ordered In0.5Al0.5N [I-42d], point defect V_{In} (q = 0), 32-atom cell, from the pure elements by DFT-PBEsol (remark: doubtful: the cell, or its vacuum, may be too small for this result) => E_f 5.73 eV
InSb3Se4TeS, ultrathin sheet by DFT-PBEsol (remark: doubtful) => CBM depth below vacuum 4.76 eV
In2Ga3N2As3 [Imm2], (100) surface, 7.8 Å film by DFT (LDA) => CBM depth below vacuum 4.75 eV
Ba2GeSi [Amm2], (010) surface, 7.5 Å film by DFT-PBEsol => ⟨dNN⟩ 2.928 angstrom, height difference between the highest and lowest nuclei in the film 4.852 angstrom, separation of the closest pair of atoms 2.487 angstrom
NaAlGe [P4/nmm], point defect V_{Ge} (q = 0), 24-atom cell by DFT-PBE => mean density of states in a window of roughly ±0.4 eV centred on EF 0.213 states/eV per atom
Ga6AlInO12 [P1] by DFT-PBEsol => ΔEf -1.99 eV atom⁻¹
α-cristobalite germanium oxide [P41212], (001) facet, 9.1 Å film by PBE+D3(BJ) => theoretical Eg^dir 1.898 eV; vs expt.: bulk GeO2 (rutile, P42/mnm): band gap 4.68 eV (10 K, optical absorption)
Ti3Co3Ge2Si [P3], point defect V_{Ge} (q = 0) (next to 3 Co and 6 Ti), 27-atom cell, from the pure elements by MACE-MPA-0 (machine-learned potential) => E_f 3.09 eV
Hf2ZrCN2 [P3m1], point defect Mo_{Hf} (next to 3 C and 3 N), 1 in 8 by MACE-MPA-0 (machine-learned potential) => energy of substitution 2.42 eV
wurtzite gallium(III) phosphide [P63mc], (10-10) facet, 13.3 Å film by PBE+D3(BJ) => CBM depth below vacuum 3.78 eV; vs expt.: GaP (cubic, F-43m): electron affinity 4 eV
tungsten sulfoselenide [C2/m], ultrathin sheet, 3 layers by DFT (LDA) => theoretical band gap 1.13 eV; vs expt.: WSeS (P3m1): optical gap 1.84 eV (film, 1 layer, photoluminescence band centre)
MgCdZn2S4 [Amm2], point defect V_{S} (q = 0) (next to 2 Mg and 2 Zn), 32-atom cell, from the pure elements by LAK (remark: doubtful: it includes the strain energy of another functional's geometry) => E_f 4.46 eV
ilmenite-type MgSnO3 [R-3], (11-20) surface, 7.9 Å film by DFT-PBE => VBM depth below vacuum 6.80 eV
hexagonal LiO [P63/mmc], (11-20) surface, 4.7 Å film by HSE06@PBE => theoretical Eg^dir 4.135 eV; vs expt.: bulk LiO (P63/mmc): optical gap 3.0 eV (powder, 295 K, UV/Vis diffuse reflectance)
face-centered cubic ruthenium metal, (111) facet, 10.9 Å film by DFT-PBE => work function φ 5.01 eV; vs expt.: Ru (hexagonal close packed, P63/mmc): work function 4.71 eV
chalcopyrite magnesium silicon nitride [I-42d], (110) facet, 4.9 Å film by DFT-r2SCAN => CBM depth below vacuum 2.80 eV
InGaS3 [Cm], (010) facet, 5.7 Å film by DFT-PBE => CBM depth below vacuum 4.69 eV
Sn4S5TeSe2 [Cm] by DFT-PBEsol => ΔEf -0.35 eV atom⁻¹
tetragonal hafnium dioxide, (100) facet, 5.4 Å film by HSE06@PBE => VBM depth below vacuum 6.02 eV
ordered Mg0.5Zn0.5Se, thin film exposing the (11-20) face, about 8 Å thick ({110} on the underlying cubic axes), with O for the outermost Se by DFT-HSE06 => VBM depth below vacuum 6.04 eV
InGaAlBP4 [Cm] by vdW-DF-cx => theoretical band gap 0.49 eV
WMoGe2Si2 [Amm2] by DFT-PBE => average volume per atom 14.5 Å^3/atom
η2-AlCu [C2/m], (100) facet, 10.9 Å film by revPBE => mean density of states in a window of roughly ±0.2 eV centred on EF 0.308 states/eV per atom
Mn2SO3 [Pmc21] by DFT-PBEsol => largest local magnetic moment (spin contribution) 2.815 μB, mixing energy relative to MnO2 and MnS2 in the Pnma structure 97.94 meV per atom
NbWSSe3 [P3m1], point defect I_{S}, 1 in 4 by PET-OMAD-S (machine-learned potential) (remark: doubtful: it includes the strain energy of another functional's geometry) => energy of substitution 1.52 eV
Hf3ZrC4 [R-3m], neutral C vacancy (next to 3 Hf and 3 Zr), 32-atom cell by DFT-PBE => mean density of states in a window of roughly ±0.4 eV centred on EF 0.193 states/eV per atom
B1 cadmium(II) oxide, (001) facet, 11.8 Å film by r²SCAN+D3(BJ) (remark: doubtful: it includes the strain energy of another functional's geometry) => E_surf 0.99 J m-2; vs expt.: CdO (Fm-3m): mean surface energy 0.5 J/m² (rough surface enthalpy from heat of dissolution of powder, heat of solution calorimetry)
SnSi5C4Ge2 [P1] by revTPSS => mean density of states in a window of roughly ±0.4 eV centred on EF 0.189 states/eV per atom
ordered Zr0.25Ti0.75O2 [Pm], point defect Zr_{i} (q = 0), 24-atom cell, from the pure elements by PW91 (remark: doubtful: it includes the strain energy of another functional's geometry) => E_f 0.76 eV
PbGeAs2 [Cm], ultrathin sheet, 2 layers by HSEsol => VBM depth below vacuum 5.01 eV
disilicon carbide [Imm2], (100) facet, 4.8 Å film by DFT-PBE => theoretical band gap 0.00 eV
ordered In0.5Al1.5O3 [R3], point defect Zr_{Al} (site 2 of 3), 1 in 12 by DFT-PBEsol => a 5.027 angstrom, unit-cell parameter c 13.49 angstrom, doped-site bond distance d_avg, averaged over the 6 nearest neighbours 2.087 angstrom, relative change in volume per atom 3.850 %